formula & space group & case & method & remark & result & experimental value \\
\hline
InLi$_5$Tl(11-20) & R3m, no. 160 & 11.4 Å film & WC & doubtful & DOS near E$_F$ (about ±0.2 eV) 0.390 states/eV per atom & - \\
In2TeS & - & sheet & DFT (PBE) & - & avg. NN distance r$_{NN}$ 2.635 angstrom; z$_{max}$ − z$_{min}$ of the atomic positions 3.943 angstrom; lattice parameter a 5.967 angstrom; b 8.269 angstrom; avg. distance from S to its 3 NNs 2.573 angstrom; avg. distance from Te to its 3 NNs 2.887 angstrom & - \\
InN$_8$Sc$_5$Y$_2$ & Pm, no. 6 & - & PET-OMat-S (machine-learned potential) & - & compression modulus 176 GPa & - \\
GeSi$_2$Sn & Cm, no. 8 & - & SevenNet-0 (machine-learned potential) & - & heat of formation 0.07 eV/atom & - \\
ordered W$_{0.5}$Mo$_{0.5}$Se$_{0.25}$S$_{0.25}$Te$_{1.5}$ & Cm & - & PET-OMat-S (machine-learned potential) & doubtful: it includes the strain energy of another functional's geometry & heat of formation -0.28 eV/atom & - \\
BrIPb & R3m, no. 160 & two-dimensional structure, 3 layers & r2SCAN meta-GGA & doubtful & electron affinity (EA) 4.33 eV & - \\
AgHg$_5$ScZr & Amm2, no. 38 & - & MACE-MPA-0 (machine-learned potential) & - & heat of formation -0.14 eV/atom & - \\
In5Al2P7 & R3m & neutral O interstitial, 42-atom cell & DFT (PBEsol) & - & greatest distance moved by any host atom 0.418 angstrom & - \\
zinc-blende ZnSe & F-43m & - & DFT (PBEsol) & - & volume per atom 22.4 Å3/atom & volume = 22.55 Å³/atom (diffraction) \\
Br$_3$F$_3$Sc$_2$ & - & tellurium dopant on a bromine site (TeBr) in a sheet, 1 in 12 & WC & doubtful & E$_{vac}$ − E$_{VBM}$ 5.34 eV & - \\
C$_2$SiTi & P3m1, no. 156 & niobium dopant on a titanium site (NbTi) (site 1 of 2), 1 in 8 & vdW-DF-C09 & doubtful & net μ$_{spin}$ per cell 0.002 μB; highest spin moment of any atom 0.000 μB & - \\
N$_3$V$_2$Zr(10-10) & P-3m1, no. 164 & 5.2 Å film & DFT (PBEsol) & - & computed bandgap energy 0.00 eV & - \\
HfSTe & - & bismuth dopant on a tellurium site (BiTe) in a sheet, 8.33% Bi & DFT-LDA & doubtful & work function 5.11 eV & - \\
InGa5As6 & P3m1 & Zn substituting for Ga (site 2 of 5), 1 in 20 & PET-OMat-S+D3(BJ) (machine-learned potential) & - & substitution energy E$_{sub}$ 0.40 eV & - \\
Li$_2$PtSb(110) & F-43m, no. 216 & 9.0 Å film & DFT (PBE) & - & work function 3.99 eV & - \\
GaSnTe$_2$ & P4/mmm, no. 123 & neutral tin monovacancy (VSn), 32-atom cell, from the pure elements & DFT (PBEsol) & doubtful & ΔE$_f$ 0.56 eV & - \\
Mg$_2$O$_5$Zn$_3$ & Cm, no. 8 & - & mBJ & - & CBM effective mass 0.39 m_e & - \\
Cd$_6$SSe$_2$Te$_3$ & Cm, no. 8 & - & DFT (PBE) & - & lattice parameter a 16.66 angstrom; b 4.505 angstrom; c-axis length 10.71 angstrom; density 5.351 g/cm^3; avg. NN distance r$_{NN}$ 2.698 angstrom; interaxial angle β in the conventional cell 105.6 degrees & - \\
MgCd4Se5 & R3m & - & PBEsol+D3 & - & CBM effective mass 0.08 m_e & - \\
N$_3$Sc$_2$Y & Cmcm, no. 63 & carbon dopant on a nitrogen site (CN) (next to 4 Sc and 2 Y), 4.17% C & DFT (PBE) & - & lattice parameter a 4.664 angstrom; b 13.96 angstrom; c-axis length 4.684 angstrom; average distance from the impurity site to the 6 nearest atoms 2.360 angstrom; atomic volume change ΔΩ/Ω$_0$ 0.435 % & - \\
As$_3$Nb$_4$P(010) & Cm, no. 8 & 6.8 Å film & DFT (PBEsol) & - & specific surface energy 2.30 J/m2 & - \\
IrO$_4$Rh(100) & Cmmm, no. 65 & 6.4 Å film & DFT (PBE) & - & computed bandgap energy 0.00 eV & - \\
Na2AlGaF8 & Amm2 & - & DFT (PBEsol) & doubtful & orientationally averaged effective hole mass (harmonic average) 3.064 m_e & - \\
HfSi$_2$Ti(110) & P2$_1$/m, no. 11 & 15.1 Å film & r2SCAN meta-GGA & doubtful: it includes the strain energy of another functional's geometry & specific surface energy 2.20 J/m2 & - \\
SrCaTe2 & P4/mmm & - & LAK & doubtful: it includes the strain energy of another functional's geometry & heat of formation -1.79 eV/atom & - \\
NaGaSiGeO6 & C2 & - & DFT (PBEsol) & - & computed bandgap energy 3.52 eV & - \\
ScAlSe3 & P3m1, #156 & - & MACE-MPA-0+D3(BJ) (machine-learned potential) & - & compression modulus 41 GPa & - \\
MgO$_4$Zn$_3$ & P3m1, no. 156 & lithium dopant on a magnesium site (LiMg), 1 in 4 & r²SCAN+D4 & doubtful: it includes the strain energy of another functional's geometry & substitution energy E$_{sub}$ 3.51 eV & - \\
Te$_4$TiZr & P2/m, no. 10 & two-dimensional structure, 1 layer & RPBE & doubtful: the k-mesh, or the interpolation on it, may be too coarse & DOS near E$_F$ (about ±0.2 eV) 0.302 states/eV per atom & - \\
Sb$_2$Se$_3$ & Pnma, no. 62 & two-dimensional structure, 1 layer & r²SCAN+rVV10 & - & electron affinity (EA) 4.32 eV & Sb2Se3 (Pnma): electron affinity = 4.15 eV \\
KMnAs & P4/nmm & neutral K vacancy, 24-atom cell, from the pure elements & DFT (PBE) & doubtful: it includes the strain energy of another functional's geometry & ΔE$_f$ 1.07 eV & - \\
CaCl$_2$ & Fm-3m, no. 225 & neutral chlorine monovacancy (VCl), 24-atom cell & DFT (PBEsol) & - & net μ$_{spin}$ per cell 1 μB; highest spin moment of any atom 0.042 μB & - \\